Calculated properties

Within PET-OMAD-S (machine-learned potential), Cu3Au-type Pt3Sn (under biaxial strain of -2.25% in the (110) plane) is found to have a V/N of 15.8 Å³ per atom. In the lab, unstrained Pt3Sn (Pm-3m) shows a volume of 16.00 Å³/atom (diffraction). Within EAM (force field), Pd2CuAg (C2/m) is found to have a V/N of 14.7 Å³ per atom. Li2NbBiO6 (R3) (under biaxial strain of +1% in the (0001) plane) was studied in GGA-PBEsol, where its V/N equals 13.0 Å³ per atom. copper metasilicate (CuSiO3) (Pmn21) (at a pressure of 1 GPa) was studied in LDA, where its V/N equals 11.2 Å³ per atom. Experimentally, CuSiO3 (R-3) at ambient pressure has a volume of 15.50 Å³/atom (diffraction). ZnSnN2 (Pca21) was studied in r²SCAN, where its V/N equals 13.6 Å³ per atom. Within GFN1-xTB (tight binding), 2H-tungsten diselenide (under biaxial strain of +2.4% in the (0001) plane) is found to have a V/N of 19.6 Å³ per atom. Experimentally, unstrained WSe2 (P63/mmc) has a volume of 20.26 Å³/atom (diffraction). Within PET-OMat-S (machine-learned potential), Hf2TiRuN4 (Pmmm) (at 4 GPa) is found to have a V/N of 10.6 Å³ per atom. PbCdSeTe (R3m) (under uniaxial strain of -0.8% in the [0001] direction) was studied in revTPSS, where its V/N equals 28.1 Å³ per atom. GaAlO3 (R3m) was studied in LDA (remark: doubtful: it relaxed to a cell whose proportions differ from the given one's by over 8%), where its V/N equals 9.6 Å³ per atom. Within LDA, PtMoSe3Te (P3m1) is found to have a V/N of 21.2 Å³ per atom. Within PET-OMat-S (machine-learned potential), PbSi7 (R3m) is found to have a V/N of 22.6 Å³ per atom. K2NiF4-type Sr2CrO4 was studied in GGA-PBEsol, where its V/N equals 12.6 Å³ per atom. When Sr2CrO4 (Pna21) is measured, the volume is 14.80 Å³/atom (diffraction).